Computed values

K2OsTaO6 [Fm-3m]
functional: r2SCAN
volume: 12.2 Å³/atom

LiCoO2 [Fd-3m]
functional: r2SCAN
volume: 7.9 Å³/atom
experiment: LiCoO2 (R-3m): volume = 8.04 Å³/atom (298 K, diffraction)

Mg3Sn2P4Te [P1]
functional: r²SCANh
volume: 26.4 Å³/atom

Pb3Mo2F12 [R3]
functional: PBEsol
volume: 15.9 Å³/atom

magnesium thioindate [P3m1]
functional: r2SCAN
volume: 24.3 Å³/atom
experiment: MgIn2S4 (Fd-3m): volume = 21.80 Å³/atom (diffraction)

CaGe2P2 [R-3m]
functional: r2SCAN
volume: 20.7 Å³/atom

Li2HfN2 [P-3m1]
functional: PBE
volume: 10.1 Å³/atom

Gd2CO [I41/amd]
functional: r2SCAN
volume: 15.9 Å³/atom

Li6PdBr6Cl2 [Fm-3m]
functional: r2SCAN
volume: 20.9 Å³/atom

PtPoO4 [Pbcn]
functional: r²SCAN+rVV10
volume: 12.3 Å³/atom

MgMnNi2Si2 [P21/m]
functional: r2SCAN
volume: 13.2 Å³/atom

NaMoO2 [P-1]
functional: r²SCAN+U
volume: 10.6 Å³/atom